tetragonal BaCo₂V₂O₈ (I4₁/acd) by r²SCAN+U → atomic volume 12.6 A^3/atom [experiment: volume = 12.53 Å³/atom (diffraction)]
rhombohedral Th₂Ag₂Zn₁₅ (R-3m) by r2SCAN → atomic volume 16.3 A^3/atom
monoclinic Ta₄MoS₁₀ (Cm) by r²SCAN+rVV10 → atomic volume 19.2 A^3/atom
Mg4ZnO5 (I4/m) by r2SCAN → atomic volume 9.4 A^3/atom
SrMg6Al2 (R-3m) by r²SCAN+rVV10 → atomic volume 25.6 A^3/atom
yavapaiite-type BaGe(PO₄)₂ by r2SCAN → atomic volume 13.0 A^3/atom [experiment: volume = 12.95 Å³/atom (293 K, diffraction)]
tetragonal InSb₂Te (P4/mmm) by r²SCAN+rVV10 → atomic volume 29.2 A^3/atom
tetragonal TaVO₄ (I4₁md) by HSE06 → atomic volume 11.0 A^3/atom